First-principles data

A neutral As vacancy in CuPt-ordered In2PAs in R3m (28-atom cell) was studied in PBEsol, where its mean outward shift of the defect site's first shell of neighbours equals -0.255 Å and its largest shift of a host atom equals 0.494 Å.

The (001) surface of Ti2WSi6 in C222 (12.9 Å film) was studied in PBEsol, where its work function equals 3.80 eV.

Al substituting for Si (site 1 of 2) in Ge3SiC in R3m (1 in 8) was studied in vdW-DF-C09 (remark: doubtful: it includes the strain energy of another functional's geometry), where its substitution energy equals 0.38 eV.

A (100) slab of KIn2Ga2 in I4/mmm, tetragonal (thickness t = 6.9 Å) was studied in r2SCAN (remark: doubtful: it includes the strain energy of another functional's geometry), where its surface energy equals 0.56 J/m2.

Within PBE, a neutral Co-on-Nb antisite in L12 NbCo3 in Pm-3m (32-atom cell, Co-rich) (remark: doubtful: it includes the strain energy of another functional's geometry) is found to have a formation energy of 0.71 eV.

The (110) surface of 3C-SiC in F-43m (4.6 Å film, hydrogen-capped) was studied in PBE, where its electron affinity equals 2.53 eV.

Li replacing Ru in Heusler TiRu2Al (substitution level 1/16) was studied in r2SCAN (remark: doubtful: it includes the strain energy of another functional's geometry), where its substitution energy equals 1.08 eV.

The (110) surface of zinc-blende GaAs in F-43m (16.3 Å film) was studied in PBEsol, where its computed band gap equals 0.74 eV. Experimentally, bulk GaAs (F-43m) has a band gap of 1.42 eV (300 K, bulk).

CoNi2 in P-3m1, trigonal was studied in LDA, where its density of states within about 0.2 eV of the Fermi level equals 1.190 states/eV per atom, its mean Fermi velocity equals 3.083 10⁵ m/s, its spin polarisation near the Fermi level equals -73.60 % and its largest spin moment on one atom equals 1.716 μB.

A neutral native Pa interstitial in Pa3Sb4 in I-43d, cubic (in the antimony-rich limit, using a cell of 28 atoms) was studied in PBEsol, where its formation energy equals 4.85 eV.

Within MACE-MPA-0 (machine-learned potential), Hg4S2TeSe in Pm, monoclinic is found to have a bulk modulus of 39 GPa.

Within AM05, IrSe2 in C2/m (remark: doubtful: it includes the strain energy of another functional's geometry) is found to have a formation energy of -0.32 eV/atom.

Within PBE, Sn replacing Ga (site 2 of 3) in InGa3AlAs5 in Cm, monoclinic (substitution level 1/9) is found to have a lattice constant a of 7.238 Å, a lattice constant b of 4.174 Å, a lattice constant c of 17.04 Å, a mean distance from the doped site to its 4 nearest neighbours of 2.690 Å and a change in volume per atom of 2.677 %.

Within r2SCAN, a neutral Ge vacancy defect (site 3 of 3) in Ge3Si11 in Cm, monoclinic (56-atom supercell) is found to have a net spin moment of the cell of 0.000 μB and a largest spin moment on one atom of 0.000 μB.

GeSb2Te4 in R-3m, rhombohedral was studied in PBEsol, where its volume equals 28.8 Å³/atom.

A (100) slab of ordered PbS0.5Se0.5 in P4/nmm, tetragonal (thickness t = 8.5 Å) was studied in LAK, where its ionization potential equals 4.72 eV.

A (010) slab of HfSiO4 in Cmmm, orthorhombic (thickness t = 9.8 Å) was studied in PBEsol, where its mean distance to the nearest neighbour equals 1.853 Å, its distance between the film's outermost nuclei equals 8.878 Å and its shortest distance between two atoms equals 1.730 Å.

Within PBE+D3(BJ), a neutral S vacancy (site 4 of 4) in NbMo3S8 in Pmm2 (24-atom cell, from the pure elements) is found to have a formation energy of 3.45 eV.

Within PBEsol, a neutral Ge vacancy defect in GeSi2 in P-3m1, trigonal (+1% biaxial strain in the (0001) plane (cubic {111}), 24-atom supercell, Si-rich conditions) (remark: doubtful) is found to have a formation energy of 3.25 eV.

Within MACE-MPA-0 (machine-learned potential), a (100) slab of MnVO4 in Pmn21, orthorhombic (thickness t = 7.2 Å) is found to have a surface energy of 0.69 J/m2.

The (010) surface of MgCdZn2O4 in Amm2 (12.0 Å film) was studied in PBE, where its surface energy equals 2.15 J/m2.

Within HSE06@PBE, the (001) surface of perovskite MgGeO3 in Pnma (5.0 Å film) is found to have an ionization potential of 7.49 eV.

Within HSE06, Sb replacing Mo in ordered W0.5Mo0.5Se2 in P-1, triclinic (substitution level 1/4) (remark: doubtful) is found to have a net spin moment of the cell of 1 μB.

Within PBE, ordered Cs0.5Na0.5F in R-3m, rhombohedral is found to have an electron effective mass of 0.44 m_e.

The (100) surface of TiGeO4 in Pmn21 (5.8 Å film) was studied in LDA+U (remark: doubtful: it includes the strain energy of another functional's geometry), where its surface energy equals 2.00 J/m2.

Within PBEsol, a neutral Nb vacancy defect in ordered Ta0.5Nb0.5C in P4/mmm, tetragonal (32-atom cell, μi = μi(pure element)) (remark: doubtful) is found to have a formation energy of 4.65 eV.

Within PBEsol, a (110) slab of PtSn4 in Ccce, orthorhombic (thickness t = 11.2 Å) is found to have a computed band gap of 0.00 eV. In the lab, bulk PtSn4 (orthorhombic PtSn4 type, Ccce) shows a band gap of 0 eV (metallic, no gap).

Within SevenNet-0 (machine-learned potential), Li4NaAg3S4 in P-43m, cubic is found to have a shear modulus (Hill average) of 13.23 GPa, a Young's modulus (Hill average) of 36.16 GPa, a highest zone-centre vibration of the computed cell of 282.7 cm⁻¹ and an energy of mixing from LiAgS and LiNaS in the F-43m structure of -8.424 meV/atom.

Neutral antisite Zn on the Hf sublattice in CaHfIrZn in F-43m, cubic (32-atom cell, μi = μi(pure element)) was studied in PBEsol, where its formation energy equals 0.77 eV.

Within LDA, MgNiO2 in P4/mmm, tetragonal is found to have a density of states within about 0.4 eV of the Fermi level of 0.427 states/eV per atom.

Neutral antisite Zr on the Hf sublattice in HfZrCO in R3m, rhombohedral (28-atom supercell) was studied in PBE, where its density of states within about 0.4 eV of the Fermi level equals 0.286 states/eV per atom.

P replacing O in BiRuO3 in R3c, rhombohedral (dopant: P, 16.7%) was studied in PBE, where its density of states within about 0.4 eV of the Fermi level equals 0.569 states/eV per atom.